First-principles data

Task: estimate the r2SCAN result for theta-Al2O3.
Answer: average volume per atom 9.4 Å³/atom
As measured, it has a volume of 9.37 Å³/atom (diffraction).

Q: What does r2SCAN give for Nb2N3(101) (Pnma, No. 62)?
A: The workfunction is 5.13 eV.

Q: What does r2SCAN+rVV10 give for MgSO3·5H2O (P1, No. 1)?
A: The formation energy from the elements is -1.32 eV/atom.

Task: estimate the r2SCAN+rVV10 result for AgMn2AlTe4 (I-4, No. 82).
Answer: formation energy from the elements -0.46 eV/atom